## GaHO2 (space group Pa-3)
MACE-MPA-0 (machine-learned potential) results
formation energy: -1.6 eV/atom
observed: GaHO2 (Pnma): formation enthalpy -705.1 kJ/mol (powder, from solubility measurements and heat-capacity entropy)

## Bi2Te (space group Cmce), at 6 GPa
GGA-PBEsol results
remark: doubtful: the average over energy may be far from the value at the Fermi level itself, and can even change the other way
density of states within about 0.4 eV of the Fermi level: 0.455 states/eV per atom

## Cd2N4WZn (space group Pc), +1.5% biaxial strain in the (001) plane
WC results
mean electron effective mass: 0.74 m_e

## Ge2HfN4O2Si (space group P1), +1% uniaxial strain along [010]
GGA-PBE results
lattice constant a: 5.211 Å
lattice constant b: 5.769 Å
lattice constant c: 5.711 Å
density: 4.814 g/cm³
mean distance to the nearest neighbour: 1.770 Å
shortest distance from Ge to its first shell of neighbours: 1.789 Å